Simulation summary

When tetragonal YFe2Ga2C in No. 123 (-1.5% biaxial strain in the (001) plane) is calculated with r2SCAN (remark: without LO-TO splitting), the maximum zone-center phonon frequency (no LO-TO splitting) is 589 1/cm. We ran vdW-DF-C09 on CuHg2InSe4 in I-4 (remark: without LO-TO splitting) and found that its maximum zone-center phonon frequency (no LO-TO splitting) is 215 1/cm. When 3R-niobium(IV) selenide (-1.5% uniaxial strain along [11-20]) is calculated with r²SCAN+D3(BJ) (remark: without LO-TO splitting), the maximum zone-center phonon frequency (no LO-TO splitting) is 287 1/cm. We ran PBEsol on Nb2Pd in I4/mcm (-1.6% biaxial strain in the (001) plane) (remark: without LO-TO splitting) and found that its maximum zone-center phonon frequency (no LO-TO splitting) is 296 1/cm. Measurements on BiSeBr (Pnma) find a highest zone-centre phonon of 180 cm⁻¹ (film, Raman). We ran HSE06+D3 on monoclinic bismuth selenide bromide in No. 11 (+2.25% shear strain between [010] and [100]) (remark: without LO-TO splitting) and found that its maximum zone-center phonon frequency (no LO-TO splitting) is 186 1/cm. We ran PET-OMat-S (machine-learned potential) on rhombohedral Al5As2Bi3 in No. 160 (on the lattice of Al5As2Sb3) (remark: without LO-TO splitting) and found that its maximum zone-center phonon frequency (no LO-TO splitting) is 367 1/cm. We ran r2SCAN on monoclinic Mo2WRu3Ni6 in No. 12 (-2.4% biaxial strain in the (001) plane) (remark: without LO-TO splitting) and found that its maximum zone-center phonon frequency (no LO-TO splitting) is 286 1/cm. We ran PBEsol on cubic Ni2AuAg in No. 225 (on the lattice of Ni2AuSn) (remark: without LO-TO splitting) and found that its maximum zone-center phonon frequency (no LO-TO splitting) is 195 1/cm. When tetragonal SrAuCuGe2 in No. 119 (+2.25% biaxial strain in the (001) plane, other dimensions held) is calculated with HSE12 (remark: without LO-TO splitting), the maximum zone-center phonon frequency (no LO-TO splitting) is 211 1/cm. When CaMgZn2Ga in I-4m2 is calculated with r2SCAN (remark: without LO-TO splitting), the maximum zone-center phonon frequency (no LO-TO splitting) is 251 1/cm. We ran PET-MAD-S 1.6 (machine-learned potential) on SrMgCd5 in I-4m2 (remark: without LO-TO splitting) and found that its maximum zone-center phonon frequency (no LO-TO splitting) is 264 1/cm. We ran PBEsol on monoclinic Zn2HgGe3As6 in No. 5 (remark: without LO-TO splitting) and found that its maximum zone-center phonon frequency (no LO-TO splitting) is 268 1/cm.